Crystal  Symmetry  Case  Functional  Remark  Result  lab value
TaNbWC3  P3m1  (0001)-plane biaxial strain: -0.5%  DFT-r2SCAN  -  V/N 10.9 Å³/atom  -
MnO  R-3m  -1% biaxial strain in the (0001) plane  PET-OMat-S (machine-learned potential)  -  V/N 11.4 Å³/atom  unstrained MnO (Fm-3m): volume = 10.97 Å³/atom (diffraction)
PbHgSe2  -  2D sheet, ε_biax = +1.5% in plane  DFT-PBEsol  -  ΔE vs. the undeformed cell 3.383 meV per atom; mean normal membrane stress (tension positive) 0.925 N/m  -
ordered Hf0.5Zr0.5TaO4  Pmmm  -  DFT-r2SCAN  -  average DOS within approximately ±0.4 eV of the Fermi level 0.350 states/eV per atom  -
SnSi4Ge5  Cm  -1% uniaxial strain along [001]  DFT-PBEsol  doubtful: the gap is so narrow that the bands may be inverted  orientationally averaged effective hole mass (harmonic average) 0.126 m_e  -
ReSTe  F-43m  (001)-plane biaxial strain: -0.75%  SevenNet-0 (machine-learned potential)  -  V/N 22.7 Å³/atom  unstrained ReSTe (F-43m): volume = 21.19 Å³/atom (diffraction)
FeSeO3F  P21/c  -  PBE+U  -  largest on-site spin moment 4.330 Bohr magnetons  -
CuAu-ordered GaAs0.5P0.5  -  (001)-plane biaxial strain: +1%  DFT-PBE  -  (001) out-of-plane strain -0.832 %  -
hcp Pd  P63/mmc  +6.75% shear strain between [1-100] and [0001]  MEAM (force field)  -  lowest optical-branch frequency at the BZ center (negative for an imaginary mode) 85.32 cm^-1  -
AgAuS  Cmcm  -  DFT-PBEsol  -  average electron effective mass 0.11 m_e  -
Co3Pd  R-3m  (0001)-plane biaxial strain: -2%  DFT-PBEsol  -  V/N 11.3 Å³/atom  -
Ca6GaN5  P6_3/mcm  at the lattice parameters of Sr6GaN5  r2SCAN+D3(BJ)  -  single-crystal elastic constant C13 -14.10 GPa; single-crystal elastic constant C33 118.2 GPa; single-crystal elastic constant C44 2.88 GPa; Poisson's ratio from the Hill-averaged bulk and shear moduli 0.269  -
HfTa2NbC4  P2/m  +3% shear strain between [010] and [001]  PET-OMAD-S (machine-learned potential)  doubtful: a label or description may not fit the structure that was computed  ΔE vs. the undeformed cell 5.057 meV per atom; σ_shear 4.857 GPa  -
SnPtS2Se2  P3m1  strained +2.25% in shear between [11-20] and [0001]  PBE+D3(BJ)  -  avg. NN distance rNN 2.540 Å; d_min(S–first shell) 2.435 Å; d_max from S to its first coordination shell 2.617 Å  -
Y2In3AlN6  Cm  -  HSE03  -  computed Eg (direct) 1.385 eV  -
BaZnF4 (barium zinc fluoride)  Cmc2_1  -  MACE-MPA-0 (machine-learned potential)  -  V/N 16.0 Å³/atom  volume = 14.81 Å³/atom (100 K, diffraction)
ordered Si0.5Ge0.5  Cm  -  LAK  doubtful: it includes the strain energy of another functional's geometry  formation energy from the elements 0.04 eV atom⁻¹  -
ZnIn2S4  -  sheet  DFT (LDA)  doubtful  work function φ 6.67 eV  -
TiSiS4  P-4m2  -  PBE+D3(BJ)  doubtful  relative permittivity εr (electronic contribution, averaged over directions) 7.003; n∞ (orientational average) 2.646  -
B2NAs  P-6m2  -  PET-OMat-S (machine-learned potential)  doubtful: it includes the strain energy of another functional's geometry  formation energy from the elements 0.70 eV atom⁻¹  -
rutile titania  P4_2/mnm  -  SevenNet-0 (machine-learned potential)  -  V/N 10.7 Å³/atom  volume = 10.41 Å³/atom (diffraction)
SrPbH4  P-6m2  -  WC  doubtful: it includes the strain energy of another functional's geometry  formation energy from the elements -0.15 eV atom⁻¹  -
RhPd2  C2/m  -2.25% uniaxial strain along [100]  PET-MAD-S 1.6 (machine-learned potential)  -  ΔE vs. the undeformed cell 4.834 meV per atom; applied uniaxial stress (σ > 0 for tension) -4.723 GPa  -
ScZnTlC2  P-4m2  -  DFT-r2SCAN  doubtful  average DOS within approximately ±0.2 eV of the Fermi level 0.171 states/eV per atom  -
Li2O (lithia)  Pn-3m  -  DFT-r2SCAN  doubtful: the cell is unstable against strain in DFT  single-crystal elastic constant C11 47.97 GPa; single-crystal elastic constant C12 57.31 GPa; single-crystal elastic constant C44 34.96 GPa  -
BiFeS3  R3m  at 8 GPa  SevenNet-0 (machine-learned potential)  doubtful: it relaxed to a cell whose proportions differ from the given one's by over 8%  V/N 17.6 Å³/atom  -
ordered Ba0.5Ca0.5HfO3  I-42m  pressure: 3 GPa  HSE06@PBE  -  computed Eg (direct) 5.993 eV  -
ordered Cd0.25Zn0.75Se0.75Te0.25  Cm  -  DFT-PBEsol  -  d_min(Se–first shell) 2.466 Å; d_max from Se to its first coordination shell 2.602 Å  -
ordered Hf0.5Zr0.5SeTe  -  2D sheet  DFT-PBE  -  average DOS within approximately ±0.2 eV of the Fermi level 0.159 states/eV per atom  -
rock-salt NaBr  Fm-3m  -1.5% biaxial strain in the (111) plane  DFT-PBE  -  a-axis lattice constant 5.987 Å; ρ 3.186 g/cm³; avg. NN distance rNN 2.994 Å; d_min(Na–first shell) 2.994 Å; d_max from Na to its first coordination shell 2.994 Å; (111) out-of-plane strain 1.234 %  unstrained NaBr (B1, Fm-3m): density = 3.202 g/cm³; unstrained NaBr (Fm-3m): a = 5.973 Å (299 K, X-ray diffraction)
ordered W0.5Mo0.5N  P-3m1  strained +0.75% in shear between [1-100] and [0001]  PET-OMat-S (machine-learned potential)  -  ΔE vs. the undeformed cell 0.603 meV per atom; σ_shear 2.245 GPa  -
Al3PAsSb  P3m1  on the lattice of Ga3PAsSb  DFT-HSE06  -  computed Eg (direct) 1.282 eV  -